Simulation summary

PBE run on GaBP2 (P-4m2) finished: calculated smallest direct gap = 0.325 eV
PBEsol run on In2AlAs3 (I-4m2) finished: cell volume per atom = 26.2 Å³ per atom
PBEsol run on Ag-Al compound AgAl (R-3m), (10-10) surface plane, thickness t = 4.2 Å finished: surface energy σ = 1.06 J/m^2
LDA run on cubic K3Sb finished: unit-cell edge length a = 8.190 Å, mass density = 2.890 g/cm³, mean NN distance = 3.546 Å, shortest nearest-neighbor distance = 3.546 Å [measured: a = 8.5 Å (cubic DO3), density = 2.59 g/cm³ (cubic, X-ray density)]
PBE run on SnGe2STe2 (Cm) finished: E_f = -0.19 eV atom⁻¹
r2SCAN run on α-cristobalite GeO2(001) slab, thickness t = 14.4 Å finished: calculated Eg = 2.79 eV [measured: bulk GeO2 (rutile, P42/mnm): band gap = 4.68 eV]
PBE+D3(BJ) run on W3MoS8 (tungsten molybdenum sulfide) (Pmm2), neutral sulfur-site vacancy (site 4 of 4), 24-atom simulation cell, with respect to the elemental phases finished: energy of formation = 3.48 eV
AM05 run on GaIn3P2As2 (R3m), substitutional selenium on the arsenic site (next to 3 Ga and 1 In), on 1 of 8 sublattice sites (remark: doubtful: it includes the strain energy of another functional's geometry) finished: substitution energy E_sub = 0.06 eV
PET-OMat-S (machine-learned potential) run on Co-Cu compound CoCu2 (C2/m) finished: cell volume per atom = 11.5 Å³ per atom
AM05 run on Ge3C (R3m) finished: near-Fermi-level density of states (DOS, window half-width ≈ 0.4 eV) = 0.144 states/eV per atom
HSE06 run on SiGe (P1), neutral silicon-site vacancy (site 4 of 6), 24 atoms per supercell finished: net magnetic moment of the simulation cell (spin only) = 0.000 μB, largest single-site spin moment (m_max) = 0.000 μB
LDA run on GaAlO3 (gallium aluminum oxide) (R32), substitutional lead on the gallium site, on 1 of 8 sublattice sites finished: calculated max. energy gap near EF = 1.967 eV, calculated ε(lowest unoccupied) − ε(highest occupied) = 0.000 eV [measured: GaAlO3 (alloy, R-3c): band gap = 6.45 eV (film, XPS energy-loss onset)]